Simulation summary

compound & symmetry & case & theory & remark & volume per atom [Å^3/atom] & measured \\
\hline
Cu2H2OS & Pm & - & GGA-PBE & doubtful & 11.9 & - \\
HgCs$_2$O$_2$ & I4/mmm & under biaxial strain of +2% in the (001) plane & GGA-PBEsol & - & 29.2 & unstrained HgCs2O2 (I4/mmm): volume 27.46 Å³/atom (diffraction) \\
BePbAs2 & R3m & - & revTPSS & - & 23.5 & - \\
RbSnBr3 & Pm-3m & - & GGA-PBEsol & - & 38.3 & - \\
fluorite-type CuAl$_2$ & - & - & GGA-PBE & - & 16.2 & CuAl2 (I4/mcm): volume 14.96 Å³/atom (diffraction) \\
TaVN2 & P-6m2 & - & GGA-PBE & - & 9.9 & - \\
NbMoN2 & P-6m2 & - & PET-OMAD-S (machine-learned potential) & - & 10.3 & - \\
ordered Ge$_{0.125}$Si$_{0.875}$ & R3m & - & GFN1-xTB (tight binding) & - & 22.2 & - \\
Ag$_3$La$_3$Si$_2$Ge & P$\bar{6}$ & under biaxial strain of +0.5% in the (0001) plane & PET-OMAD-S (machine-learned potential) & - & 22.0 & - \\
PtSi & P213 & - & SevenNet-0 (machine-learned potential) & - & 15.1 & PtSi (Pnma): volume 14.95 Å³/atom (diffraction) \\
ordered CdSe$_{0.5}$Te$_{0.5}$ & P$\bar{4}$m2 & - & MACE-MPA-0 (machine-learned potential) & - & 33.3 & - \\
SnHf$_3$O$_8$ & Pmm2 & - & LDA & - & 10.7 & - \\